With DFT-PBEsol, we obtain for Cs$_{2}$HgTe$_{2}$ (space group Pbam, no. 55) a D$_{calc}$ of 5.126 g/cm3, a mean distance to the closest neighbouring atom of 3.116 Å, a unit-cell parameter a of 8.698 Å, a b lattice parameter of 10.64 Å, a unit-cell edge length c of 5.052 Å and a mean shortest distance from Te to any other atom of 2.612 Å.

With PBE+D3(BJ), we obtain for the (110) face of zinc-blende cadmium(II) selenide (space group F$\bar{4}$3m, no. 216) (8.6 Å film) an E$_{vac}$ − E$_{CBM}$ of 4.25 eV. Experimentally, CdSe (wurtzite, P63mc) has an electron affinity of 4.95 eV (300 K).

With PBE+D3, we obtain for In$_{2}$GaAlAs$_{4}$ (space group Pmm2, no. 25) a calculated band gap of 0.21 eV.

Calculations on the (110) face of VNiSi (space group F$\bar{4}$3m, no. 216) (7.7 Å film) with DFT-PBEsol yield a mean distance to the closest neighbouring atom of 2.295 Å, a slab thickness between the outermost nuclei of 5.896 Å and a minimum atomic pair distance r$_{min}$ of 2.251 Å.

Calculations on Ni (nickel) (space group Fm$\bar{3}$m, no. 225) with DFT-PBE yield a density of states N(E) averaged over approximately E$_{F}$ ± 0.2 eV of 1.694 states/eV per atom, a mean carrier speed at the Fermi energy of 2.796 10⁵ m/s, a degree of spin polarisation around E$_{F}$ of -79.91 % and a largest local spin magnetic moment μ$_{spin}$ of 0.669 Bohr magnetons. In experiments on Ni (Fm-3m), the ordered moment is 0.6 μB (for Ni, reduced to saturation at 0 K).

Calculations on neutral antisite Pt on the Se sublattice ($\mathrm{Pt_{Se}}$) in PtSeTe (space group P3m1, no. 156) (27-atom cell, from the pure elements) with DFT-PBE (remark: doubtful: it includes the strain energy of another functional's geometry) yield a formation enthalpy of 0.55 eV.

With DFT-PBE, we obtain for a Cu atom occupying a Fe lattice site ($\mathrm{Cu_{Fe}}$) (site 1 of 2) in Fe$_{2}$CoNiB$_{4}$ (space group Pm, no. 6) (25% Cu) a density of states N(E) averaged over approximately E$_{F}$ ± 0.4 eV of 0.450 states/eV per atom, a cell spin magnetic moment of 0.000 Bohr magnetons and a largest local spin magnetic moment μ$_{spin}$ of 0.000 Bohr magnetons.

With DFT-PBEsol, we obtain for the (11-20) surface of Si2CGe (space group R3m) (5.3 Å film) an electron work function of 5.01 eV.

With DFT (LDA), we obtain for MoSeTe (space group P6$_{3}$mc, no. 186) an E$_{form}$ of -0.51 eV/atom.

With DFT-PBEsol, we obtain for the (101) surface of φ-AgIn2 (space group I4/mcm) (8.7 Å film) an electron work function of 4.07 eV.

With AM05, we obtain for Li$_{4}$Na$_{2}$HgPb (space group P4/mmm, no. 123) (remark: doubtful: it includes the strain energy of another functional's geometry) an alloy formation enthalpy from the Fm$\bar{3}$m parent compounds Li$_{2}$NaPb and Li$_{2}$NaHg of -2.152 meV atom⁻¹.

Calculations on neutral antisite Zn on the Hf sublattice ($\mathrm{Zn_{Hf}}$) in C15 HfZn$_{2}$ (24-atom cell, Hf-rich) with DFT (r2SCAN) (remark: doubtful: it includes the strain energy of another functional's geometry) yield a formation enthalpy of 0.85 eV.

With DFT-PBEsol, we obtain for Ta$_{2}$B (ditantalum boride) (space group Pbcn, no. 60) an E$_{form}$ of -0.30 eV/atom.

With DFT (r2SCAN), we obtain for a neutral vacancy on the Al sublattice ($\mathrm{V_{Al}}$) in Ag$_{2}$AlGaTe$_{4}$ (space group I$\bar{4}$, no. 82) (32-atom cell) a mean radial displacement of the defect's first coordination shell (positive outward) of -0.155 Å and a displacement d$_{max}$ of the most displaced host atom of 0.205 Å.

Calculations on a neutral vacancy on the Ge sublattice ($\mathrm{V_{Ge}}$) in Ge$_{3}$Si$_{3}$N$_{8}$ (space group P$\bar{6}$, no. 174) (28-atom cell, from the pure elements) with DFT-PBEsol yield a formation enthalpy of 9.52 eV.

Calculations on a 2D slab of Nb$_{2}$O$_{5}$ (diniobium pentoxide) (space group P2$_{1}$/m, no. 11) (1 layer) with PBE+D2 yield an E$_{vac}$ − E$_{VBM}$ of 9.28 eV. When Nb2O5 (phase not stated) is measured, the ionisation energy is 7.79 eV.

With PBE+D3(BJ), we obtain for the (110) face of Rb$_{2}$ClI (space group P4/mmm, no. 123) (14.6 Å film) (remark: doubtful: it includes the strain energy of another functional's geometry) a surface energy γ of 0.23 J/m2.

With HSEsol, we obtain for Cu$_{3}$BiSe$_{2}$O$_{8}$Cl (space group Pmmn, no. 59) a calculated HOMO-LUMO gap of 2.985 eV and a largest local spin magnetic moment μ$_{spin}$ of 0.729 Bohr magnetons.

Calculations on the (010) face of TiGeO$_{4}$ (space group Cmmm, no. 65) (12.9 Å film) with PBE+U (remark: doubtful: it includes the strain energy of another functional's geometry) yield a surface energy γ of 0.87 J/m2.

With DFT-PBEsol, we obtain for In$_{4}$Ga$_{4}$As$_{6}$SbP (space group Pm, no. 6) a D$_{calc}$ of 5.383 g/cm3, a mean distance to the closest neighbouring atom of 2.507 Å, a unit-cell parameter a of 7.247 Å, a b lattice parameter of 4.168 Å, a unit-cell edge length c of 13.90 Å and a lattice parameter β (conventional cell) of 100.0 deg.

Calculations on a neutral vacancy on the Pb sublattice ($\mathrm{V_{Pb}}$) (site 3 of 3) in Pb$_{3}$ZrTi$_{2}$O$_{9}$ (space group P4mm, no. 99) (30-atom cell) with DFT-PBEsol yield a mean radial displacement of the defect's first coordination shell (positive outward) of 0.045 Å and a displacement d$_{max}$ of the most displaced host atom of 0.124 Å.

With rev-vdW-DF2, we obtain for a sheet of Sn3GeO4 (space group P21) (1 layer) a mean distance to the closest neighbouring atom of 2.058 Å, an out-of-plane distance between the outermost atoms of 2.860 Å, a unit-cell parameter a of 3.847 Å and a b lattice parameter of 6.476 Å.

Calculations on the (001) face of Ca$_{2}$Ag$_{7}$ (space group Cmcm, no. 63) (21.4 Å film) with DFT-PBE yield a density of states N(E) averaged over approximately E$_{F}$ ± 0.2 eV of 0.416 states/eV per atom.

With DFT-PBEsol, we obtain for a film, in (111) orientation, of Ag$_{2}$O (disilver oxide) (about 11 Å thick, with Se for the outermost O) an E$_{vac}$ − E$_{VBM}$ of 5.10 eV.

With DFT-PBE, we obtain for the (11$\bar{2}$0) face of InGaPSb (space group R3m, no. 160) (4.3 Å film) a surface energy γ of 0.22 J/m2.

With HSE03, we obtain for a 2D slab of BiSbSe$_{2}$Te (space group R3m, no. 160) (3 layers) a calculated band gap of 0.73 eV. Experiment gives bulk BiSbSe2Te (alloy, R-3m) a band gap of 0.16 eV (300 K, onset of infrared transmittance).

Calculations on the (100) face of Ba$_{2}$TiMnSb$_{4}$ (space group I$\bar{4}$m2, no. 119) (4.4 Å film) with DFT-PBE (remark: doubtful) yield an E$_{vac}$ − E$_{VBM}$ of 4.08 eV.

With DFT-PBEsol, we obtain for the (100) face of W$_{2}$Co$_{2}$BAs (space group Pmn2$_{1}$, no. 31) (5.1 Å film) an electron work function of 4.76 eV.

Calculations on the (0001) surface of β-Ge3N4 (space group P63/m) (7.7 Å film) with DFT (LDA) yield a surface energy γ of 2.44 J/m2.

With DFT-PBEsol, we obtain for a film, in (311) orientation, of Rh (elemental rhodium) (about 11 Å thick, with Ru for the outermost Rh) a mean distance to the closest neighbouring atom of 2.588 Å, an out-of-plane distance between the outermost atoms of 9.884 Å and a shortest interatomic distance between a substituted site and the remainder of the film of 2.542 Å.

With DFT (r2SCAN), we obtain for Ag substituting for Pt (site 3 of 4) in Pt4SiGe3 (space group Pm) (25% Ag) a unit-cell parameter a of 5.861 Å, a b lattice parameter of 3.692 Å, a unit-cell edge length c of 6.179 Å, a mean dopant-site bond length (CN = 10) of 2.796 Å and a change in average atomic volume of 3.733 %.

Calculations on the (11$\bar{2}$0) face of CoPt (space group R$\bar{3}$m, no. 166) (6.6 Å film) with DFT (r2SCAN) (remark: doubtful: it includes the strain energy of another functional's geometry) yield a surface energy γ of 2.07 J/m2.